Simulation summary

compound; space group; measured; theory; remark; result
VAu4; I4/m; -; DFT (PBEsol); "not the ground state; without LO-TO splitting"; highest Γ-point phonon frequency 194 cm^-1
CaMoO4; P21/c; CaMoO4 (I41/a): highest zone-centre phonon = 877 cm⁻¹ (Raman spectroscopy); DFT (r2SCAN); without LO-TO splitting; highest Γ-point phonon frequency 974 cm^-1
rhombohedral Cr3Bi2; R-3m; -; DFT (PBEsol); -; bulk modulus B 84 GPa
cubic Rh6SnSb; Fm-3m; -; DFT (r2SCAN); -; "lattice constant a 7.851 Å; ρ 11.78 g cm⁻³; mean NN distance 2.776 Å"